{"formula": "ordered Mg₀.₅Cd₀.₅Te", "sg": "#160", "xc": "DFT-PBE", "theoretical band gap [eV]": 1.2}
{"formula": "ordered In₁.₅Ga₀.₅O₃", "sg": "#146", "xc": "RPBE", "theoretical band gap [eV]": 1.3}
{"formula": "Sn₂VS₃Se₃", "sg": "#156", "case": "uniaxially strained by -2.4% along [1-100]", "xc": "DFT (LDA)", "theoretical band gap [eV]": 0.0}
{"formula": "Ga3AlN4", "sg": "Pm", "lab value": "Ga3AlN4 (alloy, P63mc): band gap = 3.95 eV (film, 106 nm, 300 K, spectroscopic ellipsometry)", "xc": "HSE06@PBE", "theoretical band gap [eV]": 3.7}